Calculated properties

We ran GGA-PBE on monoclinic yttrium scandium indium nitride (YSc2In2N5) (Cm, monoclinic) and found that its energy of formation is -0.95 eV/atom.
When tetragonal barium titanium lead oxide (Ba2TiPbO6) (P4/mmm, tetragonal) is calculated with revPBE (remark: doubtful: it includes the strain energy of another functional's geometry), the energy of formation is -2.17 eV/atom.
We ran MACE-MPA-0 (machine-learned potential) on monoclinic nickel indium antimonide (Ni2InSb) (P21, monoclinic) (remark: doubtful: it relaxed to a cell whose proportions differ from the given one's by over 8%) and found that its energy of formation is -0.04 eV/atom.
We ran GGA-PBEsol on FeBC (P-6m2) (remark: doubtful: it includes the strain energy of another functional's geometry) and found that its energy of formation is 0.18 eV/atom.
When willemite-II silicon nitride is calculated with LDA (remark: doubtful: it includes the strain energy of another functional's geometry), the energy of formation is -1.40 eV/atom. In the lab, Si3N4 (P63) shows a formation enthalpy of -828 kJ/mol, or -1.226 eV/atom (powder, 298.15 K, fluorine combustion calorimetry).
When rhombohedral vanadium cobalt nickel silicide (V2CoNiSi2) (R3m, rhombohedral) is calculated with LDA (remark: doubtful: it includes the strain energy of another functional's geometry), the energy of formation is -0.51 eV/atom.
We ran GGA-PBE on orthorhombic tantalum niobium manganese boride (TaNb2Mn3B3) (Pmma, orthorhombic) and found that its energy of formation is -0.56 eV/atom.
We ran r²SCAN on orthorhombic Hf-Zr-Ta-W compound HfZrTa2W2 (Pmma, orthorhombic) (remark: doubtful: it includes the strain energy of another functional's geometry) and found that its energy of formation is -0.05 eV/atom.
When orthorhombic K4BiAsO5 (Amm2, orthorhombic) is calculated with PBEsol+D3, the energy of formation is -1.43 eV/atom.
When TaZr2C2N (P3m1) is calculated with GGA-PBEsol, the energy of formation is -1.13 eV/atom.
When tetragonal ordered Hf0.25Zr0.75O2 (P4/mmm, tetragonal) is calculated with GGA-PBEsol, the energy of formation is -3.55 eV/atom.
We ran SevenNet-0 (machine-learned potential) on cubic scandium titanium nitride (Sc3TiN4) (Pm-3m, cubic) and found that its energy of formation is -1.90 eV/atom.